Calculated properties

When Lu2Ge2O7 (P41212) is measured, the volume is 12.43 Å³/atom (diffraction). r2SCAN predicts that pyrochlore Lu$_{2}$Ge$_{2}$O$_{7}$ has an average volume per atom of 10.7 A^3/atom.
r2SCAN gives NiAl2Se (R-3m) a ρ of 4.42 g/cc, a ΔE vs. competing phases of 200 meV per atom, a cohesive energy E$_{c}$ of 4.19 eV atom⁻¹ and a DOS(E$_{F}$) of 0.46 per eV per atom.
r²SCAN+rVV10, averaged at 300 K gives Pb3Zr2TiO9 (P3m1) a direction-averaged hole mass of 0.77 m_e.
r²SCAN, against HSE06's band edges predicts that a Sr atom occupying an Ac lattice site (Sr$_\text{Ac}$) in VAc$_{3}$O$_{7}$ (P6$_{3}$) has an acceptor level position above E$_{v}$ of 1.14 eV and a min(E$_{T}$ − E$_{V}$, E$_{C}$ − E$_{T}$) for the deepest defect level of 1.14 eV.
r2SCAN predicts that MgCaBa$_{3}$Si$_{2}$N$_{6}$ (P$\bar{1}$) has a B$_{0}$ of 80 GPa.
r2SCAN gives Ru$_{3}$W (P$\bar{6}$m2) a ρ of 14.31 g/cc, a ΔE vs. competing phases of 131 meV per atom, a cohesive energy E$_{c}$ of 6.63 eV atom⁻¹ and a DOS(E$_{F}$) of 0.98 per eV per atom.
r²SCAN+rVV10 predicts that Sc$_{8}$Rb$_{3}$S$_{12}$ (P$\bar{3}$m1) has a B$_{0}$ of 58 GPa.
r2SCAN predicts that the Ta$_{3}$C$_{2}$N (20$\bar{2}$1) surface (P6$_{3}$/mmc) has a surface energy of 2.71 J/m2.
r2SCAN predicts that BiSr$_{2}$BaI$_{2}$Br (P4/mmm) has a magnetic moment of 0.00 μB per atom.
r2SCAN gives SiPoO$_{4}$ (I4$_{1}$/amd) a B$_{0}$ of 179 GPa.
r2SCAN gives Ba$_{5}$Ge$_{3}$ (I4/mcm) a calculated band gap of 0.00 eV.
r2SCAN gives Li3Eu3Te2O12 (Ia-3d) a B$_{0}$ of 124 GPa.
DD-r²SCANH with spin-orbit coupling predicts that Sb$_{2}$OSe$_{2}$ (C2/m) has a calculated band gap of 1.51 eV.
r2SCAN gives Zr$_{10}$Ba$_{2}$Sb$_{2}$N$_{5}$ (I$\bar{4}$m2) a ρ of 6.42 g/cc, a ΔE vs. competing phases of 69 meV per atom, a cohesive energy E$_{c}$ of 6.05 eV atom⁻¹ and a DOS(E$_{F}$) of 0.45 per eV per atom.
r2SCAN gives the (0001) surface of Li3Mg22TiGe13 (R3) (remark: on the Mg12Ti side of (0001), with the saddle 0.64 eV below the gas) a r2SCAN activation energy for NH$_{3}$ dissociation from the gas phase of 0.00 eV.
r2SCAN predicts that BiLaBa$_{2}$O$_{6}$ (P2$_{1}$/c) has a ρ of 7.00 g/cc, a ΔE vs. competing phases of -66 meV per atom and a cohesive energy E$_{c}$ of 5.32 eV atom⁻¹.
r2SCAN predicts that the Hf$_{3}$BaN$_{4}$ (0001) surface (R$\bar{3}$m) has an E$_{vac}$ − E$_{F}$ of 2.83 eV.
r2SCAN gives the La$_{2}$Sr$_{29}$O$_{32}$ (11$\bar{1}$) surface (C2/m) (remark: may be polar) a surface energy of 0.99 J/m2.
r2SCAN predicts that Hg$_{4}$Zr$_{4}$C$_{3}$ (P$\bar{3}$m1) has an average volume per atom of 17.6 A^3/atom.
r2SCAN predicts that Mg$_{45}$Tb$_{13}$Si (R3m) has a ρ of 3.62 g/cc, a ΔE vs. competing phases of 32 meV per atom and a DOS(E$_{F}$) of 0.62 per eV per atom.
G0W0 with spin-orbit coupling gives Na2ScInS4 (R-3m) a calculated band gap of 3.52 eV.
r²SCAN+D4 gives NbOCl$_{2}$ (C2) an elastic shear modulus of 22 GPa and a Young's modulus of 53 GPa.
r2SCAN predicts that Ir6In2B3Sb (P-62m) has a ρ of 14.17 g/cc, a ΔE vs. competing phases of 81 meV per atom, a cohesive energy E$_{c}$ of 5.92 eV atom⁻¹ and a DOS(E$_{F}$) of 0.43 per eV per atom.
r2SCAN gives CoNi$_{2}$Si (P4/mmm) an average volume per atom of 10.4 A^3/atom.